Simulation summary

| Formula | Symmetry | System | lab value | Theory | Result |
|---|---|---|---|---|---|
| magnesium metagermanate ilmenite | - | -2% strain applied along the [0001] axis | unstrained MgGeO3 (Pbca): static permittivity = 6.8 (polycrystal, microwave dielectric measurement) | DFT-r2SCAN | static relative permittivity 10.0 |
| Ag1 Pd2 Sr2 | Immm, No. 71 | - | - | MACE-MPA-0 (machine-learned potential) | lowest zone-centre optic mode frequency (negative when imaginary) 64.55 cm⁻¹ |